BaLaAlO4 [I4mm] was studied in PBEsol, where its reciprocal of the direction-averaged inverse hole effective mass equals 1.195 m_0, its Hill shear modulus equals 71.66 GPa, its Young's modulus (Voigt–Reuss–Hill average) equals 185.0 GPa, its C11 equals 235.8 GPa and its C12 equals 101.8 GPa.

Within PBE, an atomically thin sheet of chromium ditelluride (remark: not the ground state) is found to have a magnetic moment per atom of 0.80 μB/atom.

Ag4Se3 [R-3m] was studied in RPBE, where its theoretical VBM–CBM gap equals 0.00 eV.

Within EAM (force field), PtPb4 [P4/nbm] (-2.25% biaxial strain in the (100) plane) is found to have a mean atomic volume of 28.9 A^3/atom. Measurements on unstrained PtPb4 (P4/nbm) find a volume of 26.55 Å³/atom (diffraction).